[PBE] LaSO (space group Cmce): calculated smallest direct gap = 1.992 eV
[PBEsol] (11-20) KO3Cl phase II surface (space group R3m), 11.4-Å-thick slab: calculated smallest direct gap = 5.279 eV [lab value: bulk KO3Cl (P21/m): band gap = 8.0 eV (reflection and photoemission yield spectra)]